Formula	Space group	Theory	Remark	Result	measured
orthorhombic CsAg2Br3	Immm, #71	HSE06	without LO-TO splitting	highest-frequency Γ mode without LO–TO splitting 138 cm⁻¹	-
B8 magnesium telluride	-	MACE-MPA-0 (machine-learned potential)	-	average volume per atom 26.6 A^3/atom	MgTe (P63mc): volume = 33.00 Å³/atom (diffraction)
trigonal ZrSn2Se6	P-3m1, #164	rev-vdW-DF2	-	average volume per atom 26.6 A^3/atom	-
monoclinic Sr2SiF8	C2/m, #12	LDA	without LO-TO splitting	highest-frequency Γ mode without LO–TO splitting 826 cm⁻¹	-